monoclinic NaAl2S3I [Cm] (-0.75% (001) biaxial strain) was studied in DFT-HSE06, where its calculated bandgap energy equals 3.43 eV.
Within CAM-B3LYP, Cu2GaAsSe4 [I-42m] is found to have a calculated bandgap energy of 2.83 eV.
Measurements on unstrained TaIrGe (cubic half-Heusler (LiAlSi-type), F-43m) find a band gap of 1.64 eV (ceramic, 300 K, UV-vis diffuse reflectance). Within DFT-HSE06, TaIrGe [F-43m] (+2% biaxial strain in the (110) plane, other dimensions held) is found to have a calculated bandgap energy of 1.60 eV.
rhombohedral V2CSe2 [R-3m] was studied in PBEsol+DMFT, where its calculated bandgap energy equals 0.00 eV.